GGA-PBEsol gives trigonal InAl2P2As in #156 a formation enthalpy of -0.4 eV/atom. r2SCAN meta-GGA predicts that trigonal CsInMo2O8 in #164 (remark: doubtful) has an average electron effective mass of 3.11 m_0. r2SCAN+rVV10 gives antifluorite Mg2Ge in Fm-3m (at 0.5 GPa) a hole eff. mass (directional harmonic avg.) of 0.204 m_0. As measured, Mg2Ge (Fm-3m) at ambient pressure has a hole mass of 0.31 m_e. rev-vdW-DF2 predicts that trigonal ordered MoSSe0.5Te0.5 in #156 has a formation enthalpy of -0.7 eV/atom. MACE-MPA-0 (machine-learned potential) gives monoclinic YSc2Al3N6 in #8 a volume of 13 Å3/atom. PET-OMAD-S (machine-learned potential) predicts that B1 ZrN (under uniaxial strain of +1.5% in the [001] direction) has a volume of 12 Å3/atom. When unstrained ZrN (Fm-3m) is measured, the volume is 11.99 Å³/atom (diffraction). MACE-MPA-0 (machine-learned potential) predicts that rhombohedral ordered Mg0.4Zn0.6O in #160 has a bulk modulus B of 124 GPa. GGA-PBE gives tetragonal RuMo in #123 a volume of 15 Å3/atom. HSE06@PBE predicts that SrSnO3 in Imma (+0.75% biaxial strain in the (001) plane) has a calculated band gap of 2.9 eV. Experiment gives unstrained SrSnO3 (Pnma) a band gap of 3.93 eV. AM05 gives B20 MnSi in #198 (under uniaxial strain of +2% in the [110] direction) a near-Fermi-level density of states (DOS, window half-width ≈ 0.2 eV) of 0.746 states/eV per atom, a spin polarization near the Fermi level of -35.49 % and a largest atomic spin magnetic moment of 0.945 μ_B. When unstrained MnSi (cubic B20, P213) is measured, the ordered moment is 0.4 μB (for Mn, helimagnetic ordered state). HSE06 hybrid DFT gives orthorhombic NaLuTi2O6 in #38 (under an applied pressure of 5 GPa) a calculated band gap of 3.9 eV. GGA-PBEsol predicts that rhombohedral MgZn5O6 in #146 (+1.5% (10-10) biaxial strain) has a c lattice constant of 15.86 Å, a ρ_calc of 5.150 g/cc, an average nearest-neighbor distance of 1.979 Å, a shortest Mg–neighbor distance in the first coordination shell of 1.974 Å, a longest Mg–neighbour distance in the first coordination sphere of 1.985 Å and an out-of-plane strain ε⊥ for the (10-10) orientation of -1.630 %. PBE+D3(BJ) gives trigonal ordered GaTe0.5Se0.25S0.25 in #156 a formation enthalpy of -0.4 eV/atom. GFN1-xTB (tight binding) gives monoclinic TiMoS4 in #6 a min. optical phonon freq. at Γ (imag. as negative) of 117.1 cm⁻¹. GGA-PBEsol gives Fe2Pt3Ni3 in Pmm2 (+1.6% biaxial strain in the (001) plane) (remark: doubtful) a near-Fermi-level density of states (DOS, window half-width ≈ 0.2 eV) of 0.773 states/eV per atom. WC predicts that rock-salt ScN has a bulk modulus B of 214 GPa. In the lab, it shows a bulk modulus of 221 GPa (powder, synchrotron XRD in a diamond anvil cell to 53.9 GPa).